Computed values

We ran r2SCAN+rVV10 on the (131) surface of Pd13Ge2 (P-1) and found that its work function is 5.05 eV.

We ran r²SCAN on K4CdAs2 (R-3m) and found that its shear modulus is 8 GPa and its Young's modulus is 20 GPa.

When CrB-type AlHf is calculated with r²SCAN, the net moment is 0.00 μB per atom.

When triclinic Cu2Li3O16W4 (P1) is calculated with r2SCAN+U, the net moment is 0.00 μB per atom.

We ran r2SCAN+U on zinc-blende cobalt(II) oxide and found that its shear modulus is 37 GPa and its Young's modulus is 102 GPa. In the lab, CoO (Fm-3m) shows a Young's modulus of 170 GPa (before the drop near the Néel temperature). In the lab, CoO (rock salt, Fm-3m) shows a shear modulus of 72 GPa (single crystal, 300 K, Hill average from single-crystal constants, resonance).

When DyWB4 (Pbam) is calculated with HSE (remark: 4f levels left out), the calculated least direct gap is 0.53 eV.

We ran r²SCAN on the (40-1) surface of monoclinic O8Ta3V (Cm) and found that its surface energy is 1.01 J/m².

We ran r²SCAN on Zr2Al3 (Fdd2) and found that its density is 4.70 g/cm³, its energy above competing phases is 8 meV/atom, its cohesive energy is 5.01 eV/atom and its states at Fermi level is 0.49 per eV per atom. As measured, it has a density of 4.7 g/cm³ (X-ray density).

We ran r2SCAN+rVV10 with independent particles and HSE06's gap, at long wavelengths on marshite (copper(I) iodide) (gap: HSE06, wavelength: 589, thickness: 500) and found that its long-wave refractive index by independent particles is 2.31 and its long-wave birefringence by independent particles is 0.000. In the lab, it shows a refractive index of 2.346 (at 589.3 nm).

When the (101) surface of NaLiTe (Pnma) is calculated with r2SCAN+rVV10, the surface energy is 0.47 J/m².

When tetragonal Fe5Ir4 (I4/mmm) is calculated with r²SCAN, the largest atomic moment is 3.11 μB, the magnetisation is 0.00 T, the size of the spin polarisation at Fermi level is 0.00 % and the lead of parallel spins over the best other order is -34 meV per magnetic atom.

We ran Boltzmann equation in the hybrid HSE06 on orthorhombic O6Pd3Sr (Cmmm) (temperature: 300) and found that its mean lattice thermal conductivity at 300 K by the Boltzmann equation in HSE06 is 46.08 W/(m K), its lattice thermal conductivity in its worst direction at 300 K by the Boltzmann equation in HSE06 is 42.71 W/(m K), its ratio of the best direction's lattice thermal conductivity to the worst's at 300 K by the Boltzmann equation in HSE06 is 1.22, its mean width of the phonons, as a share of their frequency, at 300 K by the Boltzmann equation in HSE06 is 0.46 % and its share of the lattice thermal conductivity that is tunnelling between modes at 300 K by the Boltzmann equation in HSE06 is 0.46 %.